Formula	Space group	Case	lab value	Theory	Remark	Maximum site-projected spin moment [Bohr magnetons]
GeMoO4	I41md	-	-	HSE06	-	1.264
CoAgCuBr4	I-4	-1.5% axial strain in the [110] direction	-	LDA+U	-	2.625
Re2NiO8	P-3m1	biaxially strained by +3% in the (0001) plane, cell otherwise fixed	-	HSE06	-	1.785
RuLaBa2O6	P-1	biaxially strained by +0.5% in the (100) plane	unstrained RuLaBa2O6 (P-1): ordered moment 1.96 μB (powder, for Ru, neutron diffraction)	TPSSh	not the ground state	2.068
ZnVBaF6	P312	-	-	WC	-	2.683
Ga2NiS4	C2/m	-	-	LDA	-	0.877
VKCl3	P63/mmc	-	-	PBEsol	not the ground state	2.003
Cs2SrMnI2Br4	I4/mmm	-	-	LAK	-	4.521
OsHBr6	C2/m	at 2 GPa	-	optB88-vdW	-	1.264
PtMnO4	I41md	-	-	r²SCAN	-	2.522
layered perovskite MnRb2F4	-	-	-	HSE06	not the ground state	4.460
FeVO3	R3	-	-	HSE06	-	4.089